ordered Zn0.5Cd0.5Ga2O4 (space group C2/m, monoclinic) by GFN1-xTB (tight binding) → volume 11.5 Å³ per atom
cubic mercury telluride (space group F-43m, cubic), -2.4% isotropic strain within the (001) plane by PET-MAD-S 1.6+D3(BJ) (machine-learned potential) → volume 34.4 Å³ per atom [observed: unstrained HgTe (F-43m): volume = 34.01 Å³/atom (diffraction)]
ZrTa2C (space group Cmmm, orthorhombic), +2% isotropic strain within the (001) plane by optPBE-vdW → volume 17.0 Å³ per atom
hafnium disulfide (HfS2) (space group R-3m, rhombohedral), under 0.5 GPa pressure by HSE06+D3 → volume 22.7 Å³ per atom
MgRuIrSn (space group F-43m, cubic) by r²SCAN → volume 15.5 Å³ per atom
TiRhGe (space group P6_3/mmc, hexagonal) by PET-OMAD-S (machine-learned potential) → volume 14.3 Å³ per atom
ordered CdSe0.75Te0.25 (space group Cmmm, orthorhombic) by HSE12 → volume 24.2 Å³ per atom
Ru2CuAl3 (space group P4/mmm, tetragonal) by PET-MAD-S 1.6 (machine-learned potential) → volume 13.1 Å³ per atom